Measurements on V3Sb (Pm-3n) find a volume of 15.07 Å³/atom (diffraction). DFT-r2SCAN predicts that A15 V₃Sb has an atomic volume of 14.8 Å3/atom.